Crystal & Symmetry & Case & measured & Functional & Remark & Result \\
\hline
Ni$_{9}$ZnSn$_{2}$ & P4/mmm, No. 123 & - & - & HSE06 & doubtful & formation energy per atom -0.19 eV/atom \\
NaRuBiSbO$_{6}$ & R3, No. 146 & -1.2% biaxial strain in the (0001) plane & - & r2SCAN & - & D(E) averaged from about 0.2 eV below to about 0.2 eV above E$_{F}$ 0.427 states/eV per atom; spin polarisation near the Fermi level -100 %; maximum spin magnetic moment on a single atom 0.814 μ_B; E$_{strained}$ − E$_{unstrained}$ 3.094 meV/atom; average in-plane stress (tensile positive) -2.999 GPa \\
Sc$_{4}$CoAu$_{2}$Ga & R$\bar{3}$m, No. 166 & - & - & PET-OMat-S (machine-learned potential) & - & formation energy per atom -0.62 eV/atom \\
Ba$_{2}$MgAs$_{2}$ & Cmc2$_{1}$, No. 36 & - & - & r2SCAN & - & formation energy per atom -1.27 eV/atom \\
NaLiZnS$_{2}$ & P3m1, No. 156 & +0.75% biaxial strain in the (0001) plane & unstrained NaLiZnS2 (alloy, P-3m1): band gap 3.41 eV (UV-Vis transmission) & BLYP+D3 & - & calculated E$_{g}$ (direct) 1.964 eV \\
Ag$_{4}$CuIn$_{3}$ & P3m1, No. 156 & - & - & r2SCAN & - & volume per atom 19.0 Å³ per atom \\
CrMoO$_{6}$ & P4/mmm, No. 123 & at 5 GPa & - & PBEsol & - & volume per atom 12.4 Å³ per atom \\
Ba$_{2}$SrIn$_{2}$As$_{4}$ & C2/m, No. 12 & - & - & PET-OMat-S (machine-learned potential) & - & lowest optical phonon frequency at Γ (imaginary shown as negative) 46.68 1/cm \\
MoCo$_{2}$Pt & P4/mmm, No. 123 & - & - & r2SCAN-L & - & D(E) averaged from about 0.2 eV below to about 0.2 eV above E$_{F}$ 1.118 states/eV per atom; mean magnitude of the group velocity on the Fermi surface 2.608 10⁵ m/s; spin polarisation near the Fermi level 39.97 %; maximum spin magnetic moment on a single atom 0.820 μ_B \\
NiAgCu$_{12}$Ge$_{2}$ & Imm2, No. 44 & -3.6% biaxial strain in the (001) plane, other dimensions held & - & r2SCAN & doubtful & E$_{strained}$ − E$_{unstrained}$ 39.67 meV/atom \\
Sn6GeSi5 & P3m1 & -0.75% biaxial strain in the (11-20) plane & - & PBEsol & - & E$_{strained}$ − E$_{unstrained}$ 0.769 meV/atom; average in-plane stress (tensile positive) -0.739 GPa \\
SrO2 & I4/mmm & at 6 GPa & SrO2 (tetragonal, I4/mmm) at ambient pressure: a = 3.568, c = 6.616 Å, density 4.78 g/cm³ (298 K) & HSE06 & - & lattice constant a 3.486 Å; cell length c 6.515 Å; theoretical density 5.019 g/cc; average nearest-neighbor distance 1.819 Å; smallest first-neighbour distance of oxygen 1.466 Å; maximum first-shell bond length around oxygen 1.466 Å \\
Ag$_{2}$Zn$_{2}$AlGaSe$_{6}$ & P1, No. 1 & -1.5% uniaxial strain along [010] & - & HSE06 & - & volume per atom 24.3 Å³ per atom \\
Cd2ZnC10N4O8H14Cl4 & P-1 & - & - & LDA & - & volume per atom 11.3 Å³ per atom \\
half-Heusler ErNiBi & - & - & - & WC & - & net magnetization 0.91 μB/atom \\
Y$_{2}$C$_{3}$N$_{6}$ & C2/m, No. 12 & - & - & PET-OMat-S (machine-learned potential) & - & lowest optical phonon frequency at Γ (imaginary shown as negative) 104.6 1/cm \\
Ti$_{8}$Fe$_{6}$IrPt & I4/mmm, No. 139 & - & - & PET-OMat-S (machine-learned potential) & without LO-TO splitting & highest optical phonon frequency at Γ 347 1/cm \\
Ni$_{6}$InGaN & P4/nmm, No. 129 & - & - & PET-OMat-S (machine-learned potential) & - & Hill-averaged shear modulus G$_{H}$ 53.41 GPa; E$_{Hill}$ 144.9 GPa; maximum zone-centre phonon frequency ω$_{max}$ of the modelled cell 564.8 1/cm; ΔE relative to the F$\bar{4}$3m configuration -15.57 meV/atom; Poisson's ratio ν$_{H}$ in the Hill approximation 0.357; polycrystalline longitudinal elastic wave velocity v$_{l}$ 5.225 km s⁻¹ \\
CdMnSi & P4/nmm, No. 129 & on the lattice of MgMnSi & - & PBEsol & - & net magnetization 0.56 μB/atom \\
NiPtZn$_{10}$ & Imm2, No. 44 & - & - & PET-OMat-S (machine-learned potential) & - & bulk elastic modulus 106 GPa \\
ZrPt$_{3}$Ge$_{2}$Si$_{2}$ & Pm, No. 6 & - & - & r2SCAN & - & volume per atom 17.3 Å³ per atom \\
HgSnSeTe & R3m, No. 160 & - & - & PET-OMat-S (machine-learned potential) & doubtful: it includes the strain energy of another functional's geometry & formation energy per atom -0.18 eV/atom \\
Sc3InGa2Al4Sb10 & C2 & - & - & PET-MAD-S 1.6 (machine-learned potential) & - & formation energy per atom -0.34 eV/atom \\
Pt2Pb5 & R-3m & - & - & WC & - & D(E) averaged from about 0.2 eV below to about 0.2 eV above E$_{F}$ 0.510 states/eV per atom \\
Ca$_{3}$Au$_{2}$Cd$_{2}$Sb$_{4}$ & P$\bar{3}$m1, No. 164 & - & - & r2SCAN & - & formation energy per atom -0.77 eV/atom \\
ScAlSi$_{2}$ & P$\bar{3}$m1, No. 164 & - & - & HISS & doubtful: the k-mesh, or the interpolation on it, may be too coarse & D(E) averaged from about 0.2 eV below to about 0.2 eV above E$_{F}$ 0.176 states/eV per atom \\
KLiSeO4 & I-4m2 & - & - & r2SCAN & doubtful: a missing or small moment may come from starting with too little spin, or none & formation energy per atom -0.76 eV/atom \\
MgSn2Zn3O6 & P4mm & - & - & r2SCAN+D3(BJ) & - & calculated electronic band gap 0.61 eV \\
FeC$_{6}$Ge$_{2}$N$_{6}$ & P$\bar{3}$, No. 147 & - & - & DD-RSH-CAM & doubtful: the cell's symmetry or starting geometry may have kept it from a lower structure & calculated E$_{g}$ (direct) 6.676 eV \\
TaHf7 & I4/mmm & - & - & PBEsol & - & volume per atom 20.9 Å³ per atom \\
LaSH & P$\bar{6}$m2, No. 187 & - & - & WC & - & electron effective mass 0.37 m_0 \\
MgCdZnSe$_{3}$ & P6$_{3}$mc, No. 186 & at 6 GPa & - & vdW-DF-cx & - & electron effective mass 0.12 m_0 \\